Computed values

hybrid DFT (HSE06) run on Heusler ScCu2In, biaxial ε_∥ = -2%, (001) plane finished: volume per atom = 16.2 Å^3/atom; vs lab value: unstrained ScCu2In (Fm-3m): volume = 16.09 Å³/atom (diffraction)
DFT (LDA) run on Pb1 Sn5 Te6 in #12 finished: volume per atom = 30.8 Å^3/atom
WC run on La1 Ru2 Sb2 in #139 finished: volume per atom = 21.9 Å^3/atom
SevenNet-l3i5 (machine-learned potential) run on Ag1 Cu1 La4 Mg6 in #42 (remark: doubtful: it relaxed to a cell whose proportions differ from the given one's by over 8%) finished: volume per atom = 27.3 Å^3/atom
PET-OMat-S (machine-learned potential) run on As2 P1 Sc6 Se3 in #12, uniaxial [100] strain of +2.4% finished: volume per atom = 20.5 Å^3/atom
hybrid DFT (HSE06) run on La2PtAl3 in R-3m finished: volume per atom = 21.2 Å^3/atom
SevenNet-0 (machine-learned potential) run on Zr2AgAuZn2 in Amm2 finished: volume per atom = 18.4 Å^3/atom
DFT (r2SCAN) run on Cd2Zn2S3Se in Pm finished: volume per atom = 23.1 Å^3/atom
DFT-PBEsol run on Cd1 Mg1 S4 Zn2 in #160, uniaxial [11-20] strain of -1.2% finished: volume per atom = 21.3 Å^3/atom
hybrid DFT (HSE06) run on Bi3GaO in Pm-3m finished: volume per atom = 24.1 Å^3/atom
vdW-DF3-opt2 run on As2 K1 Rb1 Zn2 in #164 finished: volume per atom = 26.9 Å^3/atom
MACE-MPA-0 (machine-learned potential) run on Au1 Rb1 Se1 Te2 in #15 finished: volume per atom = 37.2 Å^3/atom
PET-OMat-S (machine-learned potential) run on Al3 Rh1 Ti2 in #156 finished: volume per atom = 16.1 Å^3/atom
DFT-PBEsol run on Au2 Ga1 In1 O4 in #187 finished: volume per atom = 13.2 Å^3/atom
PET-OMAD-S (machine-learned potential) run on Ag2LiAsSe4 in I-4 finished: volume per atom = 24.4 Å^3/atom
optPBE-vdW run on palladium diselenide in #61, uniaxial [100] strain of -1% finished: volume per atom = 20.9 Å^3/atom; vs lab value: unstrained PdSe2 (Pbca): volume = 21.20 Å³/atom (diffraction)
DFT-PBEsol run on vanadium monoselenide in #194, uniaxial [0001] strain of +2% (remark: not the ground state) finished: volume per atom = 16.6 Å^3/atom; vs lab value: unstrained VSe (P63/mmc): volume = 16.59 Å³/atom (diffraction)
MACE-MPA-0 (machine-learned potential) run on Ca1 Mn1 Pt1 Si2 in #119 finished: volume per atom = 17.0 Å^3/atom
PBEsol+D3(BJ) run on BeO in Pm-3n, at 5 GPa finished: volume per atom = 8.2 Å^3/atom; vs lab value: BeO (P63mc) at ambient pressure: volume = 6.90 Å³/atom (diffraction)
OFR2 run on Li3UO4 in I4/mmm finished: volume per atom = 10.3 Å^3/atom
B3LYP run on MgK2ZnH6 in Fm-3m finished: volume per atom = 12.4 Å^3/atom
DFT-PBEsol run on H6 Li1 Na2 Rh1 in #225 finished: volume per atom = 9.3 Å^3/atom
WC run on Al4BSb5 in R3m finished: volume per atom = 27.5 Å^3/atom
AM05 run on As1 Co1 Ni1 in #189 finished: volume per atom = 11.6 Å^3/atom
HSE03 run on ZrAu2Al in Immm finished: volume per atom = 18.1 Å^3/atom
DFT-PBEsol run on Ag1 Ba2 Cu3 O4 in #12, at a pressure of 4.5 GPa finished: volume per atom = 15.6 Å^3/atom
EAM (force field) run on Cu1 Ti3 in #71 finished: volume per atom = 16.3 Å^3/atom; vs lab value: Cu1 Ti3 (P4/mmm): volume = 15.53 Å³/atom (diffraction)
r2SCAN+D3(BJ)-ATM run on Al1 Au1 F6 in #148 finished: volume per atom = 11.9 Å^3/atom
DFT-PBEsol run on Bi2 Ga3 P1 in #156 finished: volume per atom = 27.6 Å^3/atom
r2SCAN-L run on B2 Ir3 Y1 in #191 finished: volume per atom = 13.6 Å^3/atom; vs lab value: B2 Ir3 Y1 (C2/m): volume = 13.18 Å³/atom (diffraction)
PET-OMat-S (machine-learned potential) run on Co3 Pt3 Ru3 Ta2 V1 in #2 finished: volume per atom = 13.9 Å^3/atom
DFT-PBEsol run on HfZrIn in I4mm finished: volume per atom = 21.6 Å^3/atom